formula	space group	system	measured	theory	remark	top zone-centre optical mode [cm-1]
ZnO	F-43m	-	ZnO (P63mc): highest zone-centre phonon = 552 cm⁻¹ (the silent B1 mode, at 10 K, by inelastic neutron scattering, on a single crystal)	HISS	without LO-TO splitting	404
Ba-Rh-Cu compound Ba2RhCu2	R-3m, No. 166	-	-	PBEsol	without LO-TO splitting	219
Cd2Zn3S4Se	I-4m2, No. 119	-	-	MACE-MPA-0+D3(BJ) (machine-learned potential)	without LO-TO splitting	310
cubic perovskite BaFeO3	-	under an applied pressure of 3 GPa	-	r²SCAN	without LO-TO splitting	461
WTi3Si3Ge	Pm	-	-	PET-OMat-S (machine-learned potential)	without LO-TO splitting	408
Sr2ZnO2Br2	C2/m, No. 12	in the Sr2ZnO2I2 lattice	-	r²SCAN	without LO-TO splitting	665
full-Heusler VMn2Si	-	under an applied pressure of 7.5 GPa	-	HSE06	without LO-TO splitting	401
ZrNH	F-43m, No. 216	-	-	HSE06	without LO-TO splitting	1174